Relaxed structures from a DFT study of Sc on C's site in Si2CN4 (Aea2)

They can include metastable forms and reference structures, such as a clean host or a free molecule. Learned potentials proposed many of the starting structures, and made any amorphous part.

A periodic cell (C11N48ScSi24, charge -5), relaxed in r2SCAN with forces of up to 0.14 eV/Å left:
84
Lattice="10.9346 0 0 5.4673 -6.963 -7.2743 5.4673 6.963 -7.2743" pbc="T T T"
C 16.438 -0.052 -14.312
N 13.501 -1.024 -11.975
N 19.244 -1.216 -11.78
C 19.123 -0.015 -11.831
N 18.97 1.186 -11.822
N 13.377 1.23 -11.396
C 12.997 0.016 -11.221
C 11.742 -0.139 -10.148
N 11.348 -1.355 -9.86
Si 10.509 -2.756 -9.756
Si 11.442 2.624 -9.76
Si 13.111 -4.201 -9.703
N 11.203 0.969 -9.657
Si 16.888 2.842 -9.663
Si 14.111 4.018 -9.744
Si 7.69 -4.228 -9.603
Si 15.835 -2.823 -9.644
Si 8.688 4.264 -9.62
C 16.353 0.002 -9.406
N 16.653 1.166 -9.437
N 16.07 -1.168 -9.305
N 8.931 -3.088 -8.987
N 11.593 -3.898 -8.934
N 17.087 -3.724 -8.888
N 14.315 -3.23 -8.925
N 12.896 3.145 -8.899
N 7.454 3.225 -8.922
N 10.182 3.623 -8.921
N 15.608 3.703 -8.943
N 9.094 -0.845 -7.39
Si 11.429 -4.184 -7.256
Si 14.15 -2.856 -7.255
Si 8.842 -2.55 -7.339
Si 10.367 4.09 -7.283
Si 15.871 4.3 -7.287
C 8.584 0.229 -7.195
Si 13.094 2.823 -7.24
Si 7.627 2.914 -7.241
N 5.486 5.83 -7.217
Sc 7.145 6.833 -7.249
Si 6.205 -3.852 -7.141
N 13.682 -1.227 -7.05
N 10.908 5.709 -7.107
C 13.579 -0.024 -7.026
N 13.482 1.178 -6.951
N 11.059 -5.814 -6.906
N 8.101 1.31 -6.947
N 12.95 -3.84 -6.493
N 10.257 -3.178 -6.521
N 15.641 -3.164 -6.499
N 7.484 -2.932 -6.452
N 6.088 3.137 -6.524
N 11.559 3.133 -6.461
N 14.299 3.819 -6.51
N 8.831 3.922 -6.484
N 6.665 -5.262 -6.341
Si 7.471 -4.328 -5.003
Si 5.983 2.81 -4.854
Si 13.108 -4.135 -4.796
Si 10.306 -2.873 -4.824
Si 4.86 -2.794 -4.816
Si 11.378 2.83 -4.772
Si 14.152 4.094 -4.819
Si 8.586 4.369 -4.789
N 5.144 -1.14 -4.689
N 10.678 -1.203 -4.573
C 5.411 0.023 -4.604
C 10.816 -0.003 -4.557
N 5.748 1.176 -4.509
N 10.908 1.207 -4.507
N 11.576 -3.802 -4.08
N 6.089 -3.666 -4.067
N 8.826 -3.294 -4.124
N 3.332 -3.106 -4.056
N 7.499 3.168 -4.091
N 4.714 3.684 -4.109
N 10.183 3.896 -4.069
N 12.925 3.127 -4.047
C 2.856 0.041 -2.599
N 8.253 -1.273 -2.268
C 8.167 -0.074 -2.242
N 8.071 1.135 -2.17
N 2.412 1.109 -1.851
N 2.891 -1.108 -1.829

A periodic cell (C11N48ScSi24, charge -3), relaxed in r2SCAN with forces of up to 0.20 eV/Å left:
84
Lattice="10.9346 0 0 5.4673 -6.963 -7.2743 5.4673 6.963 -7.2743" pbc="T T T"
C 16.397 -0.061 -14.351
Sc 12.443 -0.217 -13.564
N 18.902 1.137 -11.851
N 19.288 -1.242 -11.779
N 13.477 -1.143 -11.819
C 19.108 -0.052 -11.847
N 13.29 1.131 -11.614
C 12.964 -0.032 -11.161
C 11.727 -0.136 -10.125
N 11.327 -1.352 -9.863
Si 10.515 -2.763 -9.784
Si 11.425 2.628 -9.777
Si 14.094 4.009 -9.758
Si 13.09 -4.246 -9.709
Si 7.688 -4.067 -9.672
Si 15.805 -2.828 -9.679
N 11.188 0.981 -9.679
Si 16.842 2.839 -9.671
Si 8.695 4.111 -9.683
N 16.051 -1.175 -9.378
C 16.317 0.004 -9.419
N 16.589 1.177 -9.394
N 11.569 -3.912 -8.954
N 14.3 -3.259 -8.952
N 8.926 -3.052 -8.998
N 17.09 -3.717 -8.926
N 12.888 3.109 -8.926
N 7.414 3.251 -8.932
N 10.162 3.601 -8.931
N 15.604 3.762 -8.948
N 9.146 -0.828 -7.392
Si 11.405 -4.198 -7.278
Si 14.11 -2.863 -7.289
Si 8.847 -2.511 -7.342
Si 13.069 2.79 -7.261
Si 7.597 2.901 -7.251
Si 10.337 4.077 -7.286
Si 15.849 4.268 -7.257
Si 6.177 -3.785 -7.179
C 8.63 0.248 -7.217
N 10.851 5.701 -7.168
N 13.595 -1.25 -7.1
C 13.529 -0.045 -7.049
N 8.151 1.331 -6.983
N 5.476 5.776 -6.975
N 11.005 -5.825 -6.941
N 13.466 1.158 -6.931
N 12.93 -3.868 -6.52
N 10.231 -3.198 -6.534
N 15.62 -3.117 -6.534
N 7.47 -2.888 -6.47
N 6.051 3.057 -6.548
N 11.527 3.11 -6.491
N 14.274 3.787 -6.541
N 8.779 3.956 -6.505
N 6.615 -5.195 -6.399
Si 7.432 -4.269 -5.052
Si 5.97 2.748 -4.873
Si 14.166 4.091 -4.863
Si 13.052 -4.2 -4.834
Si 10.274 -2.911 -4.838
Si 4.814 -2.806 -4.839
Si 11.37 2.797 -4.806
Si 8.58 4.272 -4.77
N 10.619 -1.237 -4.56
N 4.899 -1.136 -4.597
C 5.336 -0.017 -4.594
C 10.802 -0.043 -4.564
N 5.746 1.11 -4.521
N 10.982 1.159 -4.51
N 11.544 -3.827 -4.091
N 6.066 -3.649 -4.087
N 8.798 -3.382 -4.133
N 3.304 -3.21 -4.086
N 7.487 3.082 -4.11
N 12.909 3.161 -4.09
N 4.708 3.635 -4.124
N 10.166 3.832 -4.092
N 8.189 -1.301 -2.342
C 8.119 -0.103 -2.259
C 2.795 0.032 -2.185
N 2.621 1.23 -2.175
N 2.981 -1.167 -2.104
N 8.034 1.1 -2.132

A periodic cell (C23N96ScSi48, charge -1), relaxed in r2SCAN:
168
Lattice="0 -13.9259 0 0 0 -14.5487 10.9346 -6.963 -7.2743" pbc="T T T"
N 10.281 -17.053 -21.093
Si 8.828 -9.68 -19.606
Si 7.696 -18.105 -19.409
Si 10.41 -16.719 -19.425
N 8.172 -5.832 -19.394
N 10.742 -15.1 -19.085
C 8.206 -6.978 -18.896
N 8.893 -17.119 -18.661
N 7.507 -10.595 -18.71
N 10.249 -10.164 -18.644
N 8.335 -8.124 -18.597
Si 7.689 -11.008 -17.065
Si 8.729 -16.687 -17
Si 4.925 -9.754 -17.008
Si 10.412 -9.766 -17.002
Si 6.013 -4.119 -16.975
N 8.349 -15.059 -16.769
C 8.205 -13.858 -16.835
N 8.056 -12.663 -16.843
C 5.476 -6.936 -16.753
C 10.931 -20.876 -16.747
N 10.857 -8.152 -16.688
N 5.258 -8.117 -16.748
N 5.703 -5.751 -16.705
N 6.17 -10.695 -16.27
N 3.417 -10.108 -16.256
N 7.519 -17.656 -16.229
N 10.239 -17.056 -16.236
N 8.907 -10.109 -16.229
N 4.784 -3.171 -16.222
Si 7.673 -18.048 -14.561
Si 10.39 -16.713 -14.557
Si 0.494 -11.219 -14.578
Si 5.997 -11.076 -14.603
Si 3.23 -9.766 -14.578
Si 8.737 -9.766 -14.565
Si 4.946 -16.728 -14.543
Si 2.182 -4.088 -14.547
C 5.479 -13.907 -14.352
N 0.008 -12.774 -14.402
N 5.631 -12.711 -14.362
N 5.335 -15.103 -14.286
N 10.751 -15.086 -14.272
C 10.931 -13.894 -14.298
N 2.875 -8.126 -14.312
N 8.361 -8.14 -14.272
C 2.711 -6.93 -14.346
C 8.205 -6.946 -14.331
N 8.046 -5.751 -14.324
N 2.554 -5.732 -14.328
N 6.166 -17.7 -13.788
N 8.883 -17.088 -13.796
N 2.036 -10.753 -13.838
N 7.51 -10.734 -13.829
N 4.768 -10.122 -13.846
N 10.251 -10.114 -13.797
N 0.694 -3.692 -13.795
N 3.437 -3.161 -13.792
Si 2.174 -11.111 -12.174
Si 7.649 -11.113 -12.159
Si 4.904 -9.781 -12.17
Si 8.718 -16.752 -12.114
Si 10.381 -9.757 -12.118
Si 6.006 -4.155 -12.115
Si 0.544 -4.117 -12.128
Si 3.282 -2.799 -12.116
C 8.121 -13.952 -11.905
C 2.734 -13.914 -11.886
N 7.981 -12.756 -11.912
N 2.55 -12.726 -11.861
N 5.259 -8.153 -11.888
C 0.03 -6.951 -11.889
C 5.435 -6.964 -11.905
C 10.874 -6.924 -11.886
N 0.27 -5.772 -11.895
N 5.612 -5.772 -11.851
N 8.243 -15.153 -11.839
N 2.941 -15.102 -11.829
N 10.675 -8.114 -11.843
N 7.546 -17.796 -11.361
N 10.247 -17.046 -11.383
N 0.679 -10.732 -11.39
N 6.143 -10.716 -11.422
N 8.879 -10.184 -11.374
N 3.401 -10.149 -11.409
N 2.071 -3.77 -11.369
N 4.807 -3.166 -11.368
Si 5.94 -11.125 -9.766
Si 7.694 -18.094 -9.67
Si 4.956 -16.745 -9.691
Si 10.416 -16.695 -9.699
N 5.428 -12.734 -9.662
Si 0.501 -11.093 -9.723
Si 3.232 -9.785 -9.738
Si 8.671 -9.847 -9.697
Si 2.212 -4.134 -9.698
N 8.186 -8.191 -9.566
N 10.705 -15.039 -9.466
C 5.397 -13.932 -9.544
C 10.883 -13.846 -9.46
N 0.067 -12.706 -9.46
N 2.845 -8.159 -9.471
C 2.72 -6.959 -9.479
C 8.126 -6.998 -9.46
N 5.357 -15.13 -9.383
N 2.6 -5.76 -9.422
N 8.101 -5.799 -9.188
N 6.166 -17.74 -8.95
N 8.898 -17.095 -8.957
N 2.024 -10.758 -8.974
N 7.46 -10.842 -8.98
N 4.753 -10.138 -8.992
N 10.193 -10.061 -8.915
N 0.7 -3.773 -8.947
N 3.441 -3.176 -8.94
N 7.287 -13.071 -7.379
Si 8.768 -16.764 -7.268
Si 7.537 -11.384 -7.316
Si 2.177 -11.095 -7.295
Si 4.912 -9.796 -7.313
Si 6.004 -4.157 -7.271
Si 0.543 -4.113 -7.272
Si 3.289 -2.802 -7.267
C 7.832 -14.122 -7.157
Si 10.133 -9.986 -7.164
N 5.292 -8.163 -7.056
C 5.437 -6.97 -7.053
N 2.937 -15.098 -7.001
C 2.74 -13.909 -7.037
N 2.543 -12.72 -7.01
N 5.608 -5.775 -6.991
N 0.177 -5.74 -6.982
N 8.333 -15.187 -6.89
Sc 9.283 -6.585 -6.847
N 7.559 -17.803 -6.56
N 6.107 -10.751 -6.557
N 3.388 -10.11 -6.565
N 0.665 -10.732 -6.544
N 2.057 -3.752 -6.51
N 4.811 -3.165 -6.521
N 8.902 -10.97 -6.446
N 9.514 -8.601 -6.364
Si 0.516 -11.07 -4.86
Si 6.02 -11.047 -4.866
Si 3.25 -9.752 -4.886
Si 4.968 -16.713 -4.845
Si 2.203 -4.097 -4.826
N 5.359 -15.091 -4.585
C 5.514 -13.889 -4.603
N 0.119 -12.695 -4.595
N 5.676 -12.695 -4.562
N 2.877 -8.117 -4.643
C 2.713 -6.923 -4.622
N 2.549 -5.729 -4.544
N 6.176 -17.73 -4.115
N 2.033 -10.711 -4.135
N 4.757 -10.113 -4.134
N 0.689 -3.712 -4.076
N 3.445 -3.141 -4.098
Si 2.189 -11.065 -2.451
Si 0.504 -4.057 -2.39
Si 3.273 -2.775 -2.42
N 2.924 -15.077 -2.153
C 2.746 -13.883 -2.211
N 2.591 -12.691 -2.231
N 0.113 -5.688 -2.13
N 0.702 -10.678 -1.699
N 2.037 -3.724 -1.676

A periodic cell (C23N96ScSi48, charge +1), relaxed in r2SCAN with forces of up to 0.11 eV/Å left:
168
Lattice="0 -13.9259 0 0 0 -14.5487 10.9346 -6.963 -7.2743" pbc="T T T"
N 10.253 -17.418 -21.119
Si 10.454 -16.842 -19.49
Si 7.654 -17.994 -19.424
N 10.876 -15.191 -19.402
Si 8.754 -9.691 -19.378
C 10.93 -13.984 -19.34
N 7.983 -5.707 -19.19
C 8.21 -6.888 -19.146
N 8.433 -8.07 -19.038
N 8.919 -17.065 -18.698
N 7.521 -10.666 -18.65
N 10.246 -10.134 -18.627
Si 8.758 -16.67 -17.029
Si 7.667 -11.028 -16.969
Si 10.41 -9.751 -16.961
Si 4.902 -9.725 -16.96
Si 5.995 -4.064 -16.987
N 8.433 -15.03 -16.799
C 8.227 -13.842 -16.78
N 8.022 -12.656 -16.703
N 5.175 -8.073 -16.693
N 10.83 -8.138 -16.701
C 5.407 -6.888 -16.736
N 5.629 -5.699 -16.721
N 7.51 -17.597 -16.251
N 10.258 -17.051 -16.256
N 6.149 -10.664 -16.222
N 3.388 -10.183 -16.226
N 8.884 -10.064 -16.206
N 4.748 -3.102 -16.236
Si 7.679 -17.968 -14.578
Si 10.416 -16.681 -14.586
Si 0.478 -11.601 -14.614
Si 5.996 -11.067 -14.554
Si 4.89 -16.716 -14.544
Si 3.154 -9.912 -14.531
Si 8.727 -9.685 -14.535
Si 2.15 -4.227 -14.521
N 0.105 -0.846 -14.474
N 5.119 -15.062 -14.272
N 10.816 -15.067 -14.318
C 5.414 -13.89 -14.319
C 10.914 -13.866 -14.299
N 5.697 -12.717 -14.316
C 2.532 -7.096 -14.266
C 8.218 -6.863 -14.321
N 8.057 -5.67 -14.328
N 2.682 -8.298 -14.236
N 8.392 -8.056 -14.243
N 2.358 -5.895 -14.243
N 6.166 -17.621 -13.822
N 8.906 -17.018 -13.812
N 2.015 -11.056 -13.84
N 7.5 -10.65 -13.792
N 4.721 -10.166 -13.81
N 10.254 -10.044 -13.778
N 0.679 -3.662 -13.781
N 3.415 -3.298 -13.805
Si 5.994 -4.104 -12.156
Si 8.755 -16.672 -12.131
Si 2.205 -11.236 -12.121
Si 7.678 -11.033 -12.124
Si 4.908 -9.773 -12.145
Si 10.426 -9.772 -12.099
Si 0.482 -4.173 -12.134
Si 3.213 -2.908 -12.137
C 5.455 -6.94 -11.95
N 0.049 -5.812 -11.974
N 2.77 -15.223 -11.914
C 8.271 -13.844 -11.881
N 8.099 -12.65 -11.874
N 5.245 -8.129 -11.901
N 5.676 -5.752 -11.945
N 8.458 -15.036 -11.827
C 2.677 -14.027 -11.845
N 2.582 -12.829 -11.703
N 10.908 -8.157 -11.636
N 7.5 -17.614 -11.396
N 10.259 -17.111 -11.378
N 0.696 -10.819 -11.384
N 6.167 -10.693 -11.372
N 3.408 -10.197 -11.406
N 8.895 -10.046 -11.355
N 2.018 -3.894 -11.371
N 4.748 -3.185 -11.389
Si 7.616 -17.949 -9.721
Si 10.459 -16.816 -9.685
Si 4.875 -16.67 -9.731
Si 0.531 -11.1 -9.697
Si 6.052 -11.048 -9.694
Si 3.272 -9.789 -9.735
Si 8.793 -9.672 -9.682
Si 2.176 -4.172 -9.679
N 5.165 -15.014 -9.535
C 5.487 -13.853 -9.489
N 2.913 -8.155 -9.521
C 2.725 -6.968 -9.451
C 8.26 -6.833 -9.487
N 7.844 -5.718 -9.504
C 10.926 -13.979 -9.423
C 0.012 -13.902 -9.423
N 10.909 -12.762 -9.393
N 5.815 -12.693 -9.39
N 8.782 -7.949 -9.443
N 0.13 -12.703 -9.348
N 2.539 -5.782 -9.318
N 6.133 -17.566 -8.954
N 8.912 -17.107 -8.969
N 2.056 -10.735 -8.964
N 4.795 -10.123 -8.963
N 3.386 -3.16 -8.959
N 7.564 -10.592 -8.931
N 10.367 -9.942 -8.945
N 0.664 -3.782 -8.935
Si 8.797 -16.758 -7.282
Si 2.227 -11.071 -7.293
Si 7.761 -11.019 -7.255
Si 4.971 -9.73 -7.291
Si 0.504 -4.105 -7.259
Si 5.968 -4.044 -7.284
Si 3.222 -2.784 -7.284
Si 10.498 -9.448 -7.193
N 8.623 -15.061 -7.056
C 8.386 -13.868 -7.075
N 8.165 -12.673 -7.058
N 5.334 -8.088 -7.066
C 5.465 -6.886 -7.093
N 5.6 -5.687 -7.075
N 2.801 -15.094 -7.021
C 2.7 -13.893 -7.043
N 2.586 -12.693 -6.991
N 0.073 -5.703 -6.937
N 0.7 -10.694 -6.556
N 7.48 -17.598 -6.544
N 6.213 -10.681 -6.534
N 3.456 -10.111 -6.54
N 8.94 -9.963 -6.525
N 2.022 -3.765 -6.516
N 4.742 -3.096 -6.523
Si 0.541 -11.056 -4.898
Si 6.019 -11.045 -4.859
Si 3.277 -9.762 -4.867
Si 2.186 -4.154 -4.853
Si 4.893 -16.678 -4.843
N 0.149 -12.732 -4.707
C 0.05 -13.924 -4.641
C 5.421 -13.861 -4.61
N 5.663 -12.681 -4.63
N 2.835 -8.162 -4.589
C 2.709 -6.965 -4.62
N 2.575 -5.768 -4.588
N 5.158 -15.039 -4.523
N 6.146 -17.613 -4.111
N 2.053 -10.758 -4.136
N 4.781 -10.1 -4.095
N 0.667 -3.824 -4.073
N 3.389 -3.179 -4.09
Si 2.225 -11.148 -2.475
N 2.747 -12.796 -2.385
Si 0.5 -4.201 -2.389
Si 3.209 -2.885 -2.414
C 2.741 -13.991 -2.298
N 2.542 -15.201 -2.174
N 0.005 -8.228 -2.128
Sc 0.18 -0.667 -1.932
N 0.667 -11.001 -1.729
N 2.044 -3.916 -1.67
N 0.087 -13.341 -0.357

A periodic cell (C23N96ScSi48, charge +3), relaxed in r2SCAN with forces of up to 0.11 eV/Å left:
168
Lattice="0 -13.9259 0 0 0 -14.5487 10.9346 -6.963 -7.2743" pbc="T T T"
N 10.46 -6.754 -21.499
N 10.275 -16.913 -21.061
Si 7.704 -17.995 -19.371
Si 10.432 -16.67 -19.354
N 8.191 -5.744 -19.354
Si 8.736 -9.811 -19.344
C 10.923 -13.883 -19.105
N 8.329 -8.144 -19.139
C 8.244 -6.952 -19.143
N 10.814 -15.076 -18.987
N 7.502 -10.754 -18.65
N 8.901 -17.049 -18.639
N 10.263 -10.095 -18.644
Si 7.661 -11.124 -16.961
Si 4.91 -9.819 -16.969
Si 6.014 -4.184 -16.97
Si 8.729 -16.733 -16.939
Si 10.416 -9.783 -16.941
C 5.461 -7.005 -16.754
N 5.666 -5.816 -16.763
N 8.318 -15.132 -16.651
C 8.189 -13.935 -16.717
N 8.056 -12.739 -16.729
N 5.269 -8.192 -16.704
N 10.789 -8.168 -16.663
C 10.917 -6.97 -16.722
N 7.532 -17.757 -16.237
N 10.252 -17.096 -16.231
N 6.141 -10.775 -16.231
N 3.399 -10.195 -16.223
N 8.883 -10.142 -16.239
N 4.793 -3.218 -16.234
Si 7.684 -18.107 -14.553
Si 4.957 -16.774 -14.556
Si 5.991 -11.143 -14.554
Si 0.502 -10.969 -14.554
Si 3.253 -9.836 -14.552
Si 8.728 -9.803 -14.554
Si 2.248 -4.199 -14.568
Si 10.413 -16.761 -14.55
N 5.302 -15.153 -14.277
C 5.464 -13.959 -14.311
N 5.623 -12.764 -14.282
N 2.824 -8.222 -14.273
N 8.361 -8.187 -14.253
C 2.664 -7.029 -14.305
C 8.216 -6.992 -14.297
N 2.478 -5.834 -14.277
N 8.072 -5.795 -14.275
N 10.815 -15.153 -14.246
N 6.164 -17.756 -13.808
N 8.888 -17.111 -13.819
N 2.025 -10.828 -13.807
N 7.509 -10.774 -13.811
N 4.765 -10.174 -13.808
N 10.253 -10.171 -13.823
N 0.719 -3.758 -13.777
N 3.441 -3.24 -13.805
Si 8.739 -16.736 -12.155
Si 10.414 -9.798 -12.161
Si 2.185 -11.153 -12.116
Si 7.658 -11.134 -12.142
Si 4.916 -9.801 -12.137
Si 6.013 -4.178 -12.132
Si 0.551 -4.126 -12.071
Si 3.29 -2.845 -12.135
N 2.884 -15.155 -11.899
C 2.707 -13.964 -11.896
C 8.196 -13.934 -11.875
N 5.279 -8.175 -11.863
C 5.471 -6.986 -11.872
C 10.909 -6.986 -11.873
N 0.079 -5.721 -11.9
N 8.348 -15.129 -11.848
N 2.516 -12.775 -11.832
N 8.043 -12.74 -11.826
N 10.774 -8.184 -11.846
N 5.677 -5.798 -11.801
N 7.538 -17.728 -11.389
N 10.247 -17.101 -11.389
N 0.664 -10.762 -11.39
N 6.149 -10.752 -11.38
N 3.403 -10.174 -11.388
N 8.89 -10.152 -11.398
N 2.07 -3.809 -11.372
N 4.802 -3.198 -11.383
Si 8.722 -9.781 -9.756
Si 7.689 -17.981 -9.723
Si 4.938 -16.733 -9.717
Si 10.416 -16.7 -9.737
Si 0.513 -11.121 -9.704
Si 5.983 -11.105 -9.712
Si 3.23 -9.807 -9.716
Si 2.224 -4.169 -9.693
C 8.263 -6.9 -9.554
N 10.824 -15.088 -9.457
C 10.917 -13.89 -9.455
N 0.092 -12.734 -9.46
N 8.412 -8.087 -9.547
C 2.732 -6.987 -9.464
N 5.33 -15.114 -9.448
C 5.515 -13.923 -9.443
N 5.72 -12.734 -9.367
N 2.86 -8.185 -9.444
N 2.617 -5.786 -9.417
N 8.15 -5.7 -9.291
N 6.172 -17.71 -8.957
N 8.896 -17.017 -8.952
N 2.033 -10.791 -8.961
N 4.755 -10.15 -8.959
N 10.253 -10.115 -8.967
N 0.697 -3.817 -8.964
N 3.441 -3.19 -8.954
N 7.492 -10.65 -8.945
Si 8.757 -16.619 -7.284
Si 2.172 -11.163 -7.285
Si 7.602 -11.057 -7.287
Si 10.323 -10.195 -7.313
Si 4.856 -9.813 -7.287
Si 0.541 -4.182 -7.286
Si 6.037 -4.159 -7.297
Si 3.286 -2.851 -7.278
N 10.451 -19.466 -7.123
N 5.161 -8.123 -7.053
C 5.555 -7.002 -7.085
Sc 8.434 -6.054 -7.062
N 6.096 -5.888 -7.065
N 3.012 -15.15 -6.954
N 8.219 -15.056 -6.978
C 2.782 -13.967 -7.021
C 8.156 -13.851 -7.029
N 2.57 -12.781 -7.023
N 8.098 -12.645 -7.019
C 0.025 -6.995 -7.022
N 0.174 -5.799 -7.007
N 7.621 -17.764 -6.566
N 0.665 -10.809 -6.532
N 6.132 -10.679 -6.514
N 3.38 -10.179 -6.521
N 8.862 -10.069 -6.518
N 2.063 -3.813 -6.541
N 4.799 -3.301 -6.519
Si 4.944 -16.787 -4.851
Si 0.51 -11.145 -4.856
Si 2.217 -4.179 -4.868
Si 5.976 -11.126 -4.845
Si 3.23 -9.822 -4.84
C 5.498 -13.967 -4.683
N 5.656 -12.771 -4.68
N 5.357 -15.166 -4.649
N 2.87 -8.195 -4.579
C 2.72 -7 -4.611
N 2.579 -5.801 -4.583
N 0.09 -12.75 -4.541
N 6.181 -17.755 -4.114
N 2.024 -10.802 -4.096
N 4.756 -10.176 -4.099
N 0.697 -3.8 -4.124
N 3.436 -3.215 -4.109
Si 0.567 -4.163 -2.47
Si 2.179 -11.156 -2.422
Si 3.283 -2.842 -2.434
N 2.888 -15.156 -2.162
C 2.685 -13.968 -2.164
N 2.466 -12.783 -2.102
N 0.061 -5.722 -2.096
N 0.66 -10.731 -1.681
N 2.056 -3.822 -1.685

A periodic cell (C23N96ScSi48, atomic moments summing to 0.6 μB), relaxed in r2SCAN:
168
Lattice="0 -13.9259 0 0 0 -14.5487 10.9346 -6.963 -7.2743" pbc="T T T"
N 10.676 -19.534 -21.366
N 10.251 -16.894 -21.094
Si 8.822 -9.716 -19.457
Si 7.614 -18.024 -19.392
Si 10.359 -16.69 -19.403
N 8.833 -7.975 -19.265
C 8.262 -6.889 -19.183
N 7.836 -5.777 -19.064
N 10.63 -15.088 -18.961
C 10.933 -13.925 -19.009
N 7.52 -10.532 -18.669
N 10.285 -10.176 -18.661
N 8.868 -17.13 -18.638
Si 8.697 -16.705 -16.973
Si 7.692 -11.03 -17.021
Si 4.924 -9.757 -16.986
Si 10.449 -9.812 -16.984
Si 5.972 -4.105 -16.974
N 8.101 -12.67 -16.885
C 10.933 -20.886 -16.792
C 8.2 -13.872 -16.832
N 10.89 -8.168 -16.812
C 5.448 -6.932 -16.762
N 8.301 -15.074 -16.736
N 5.31 -8.13 -16.726
N 5.597 -5.736 -16.746
N 6.173 -10.716 -16.255
N 7.49 -17.683 -16.223
N 10.214 -17.07 -16.219
N 3.413 -10.126 -16.24
N 8.924 -10.106 -16.234
N 4.767 -3.15 -16.209
Si 7.661 -18.068 -14.555
Si 6.014 -11.117 -14.586
Si 3.236 -9.815 -14.557
Si 8.751 -9.776 -14.551
Si 2.225 -4.196 -14.559
Si 4.935 -16.755 -14.531
Si 10.38 -16.734 -14.537
Si 0.419 -11.12 -14.546
N 5.674 -12.758 -14.369
N 2.764 -5.791 -14.364
N 10.746 -15.113 -14.265
C 5.504 -13.95 -14.329
C 10.933 -13.923 -14.296
N 8.38 -8.151 -14.291
C 2.806 -6.995 -14.328
C 8.223 -6.957 -14.333
N 8.076 -5.762 -14.324
N 5.34 -15.142 -14.225
N 2.866 -8.197 -14.231
N 0.256 -1.353 -14.092
N 6.143 -17.757 -13.799
N 8.866 -17.095 -13.796
N 2.009 -10.786 -13.837
N 7.521 -10.743 -13.821
N 4.766 -10.195 -13.826
N 10.264 -10.138 -13.804
N 0.68 -3.994 -13.82
N 3.413 -3.181 -13.791
Sc -0.001 -0.001 -12.767
Si 2.109 -11.17 -12.182
Si 8.71 -16.758 -12.112
Si 7.682 -11.115 -12.142
Si 4.904 -9.869 -12.145
Si 10.41 -9.782 -12.121
Si 0.572 -4.197 -12.129
Si 6.018 -4.227 -12.126
Si 3.317 -2.862 -12.118
N 2.099 -12.911 -11.989
C 2.67 -13.996 -11.908
C 8.185 -13.944 -11.896
N 8.052 -12.746 -11.912
N 10.759 -8.153 -11.867
C 5.422 -7.046 -11.894
C 10.933 -6.961 -11.892
N 5.676 -5.867 -11.889
N 3.096 -15.109 -11.79
N 8.313 -15.141 -11.823
N 5.159 -8.223 -11.842
N 0.302 -5.798 -11.687
N 7.519 -17.763 -11.371
N 10.233 -17.102 -11.382
N 6.162 -10.776 -11.393
N 0.646 -10.711 -11.385
N 3.411 -10.353 -11.394
N 8.894 -10.153 -11.381
N 2.063 -3.755 -11.364
N 4.805 -3.263 -11.365
Si 7.681 -18.097 -9.684
Si 4.96 -16.78 -9.7
Si 10.39 -16.742 -9.703
Si 0.481 -11.072 -9.709
Si 6.006 -11.128 -9.712
Si 3.239 -9.854 -9.746
Si 8.754 -9.79 -9.696
Si 2.233 -4.179 -9.699
N 2.831 -8.214 -9.61
C 2.731 -7.012 -9.558
N 5.335 -15.149 -9.473
N 10.762 -15.116 -9.459
C 5.482 -13.953 -9.489
C 10.933 -13.924 -9.487
N 5.619 -12.754 -9.453
N 0.042 -12.715 -9.531
N 2.629 -5.81 -9.461
N 8.358 -8.175 -9.43
C 8.213 -6.979 -9.444
N 8.042 -5.788 -9.412
N 8.876 -17.095 -8.951
N 2.007 -10.777 -8.959
N 7.517 -10.76 -8.967
N 4.759 -10.168 -8.98
N 10.267 -10.142 -8.957
N 6.164 -17.735 -8.935
N 0.717 -3.813 -8.945
N 3.441 -3.202 -8.949
Si 8.706 -16.691 -7.284
Si 2.18 -11.107 -7.276
Si 7.694 -11.072 -7.283
Si 4.917 -9.768 -7.311
Si 10.512 -9.766 -7.273
Si 0.552 -4.149 -7.263
Si 5.996 -4.13 -7.256
Si 3.27 -2.816 -7.281
N 2.857 -15.122 -7.05
N 8.169 -15.096 -7.088
C 2.708 -13.927 -7.058
C 8.125 -13.892 -7.053
N 5.258 -8.127 -7.094
C 5.427 -6.935 -7.054
N 2.552 -12.732 -7.016
N 8.064 -12.69 -6.958
N 0.185 -5.771 -6.992
N 5.59 -5.743 -6.951
N 6.165 -10.69 -6.552
N 8.922 -10.1 -6.564
N 7.518 -17.705 -6.517
N 0.667 -10.745 -6.529
N 3.409 -10.14 -6.546
N 2.065 -3.788 -6.522
N 4.789 -3.128 -6.525
Si 4.914 -16.658 -4.851
Si 6.026 -11.016 -4.871
Si 3.249 -9.769 -4.867
Si 0.521 -11.102 -4.847
Si 2.221 -4.126 -4.839
N 5.256 -15.019 -4.614
C 5.51 -13.839 -4.619
N 0.172 -12.731 -4.592
N 5.772 -12.662 -4.566
N 2.879 -8.138 -4.636
C 2.746 -6.941 -4.622
N 2.617 -5.743 -4.551
N 6.126 -17.623 -4.09
N 2.037 -10.732 -4.106
N 4.769 -10.108 -4.118
N 0.698 -3.783 -4.109
N 3.413 -3.122 -4.096
Si 2.177 -11.096 -2.421
Si 0.541 -4.143 -2.43
Si 3.25 -2.789 -2.41
C 2.718 -13.907 -2.17
N 2.573 -12.711 -2.157
N 0.169 -5.769 -2.186
N 2.889 -15.098 -2.137
N 0.664 -10.744 -1.682
N 2.055 -3.792 -1.677
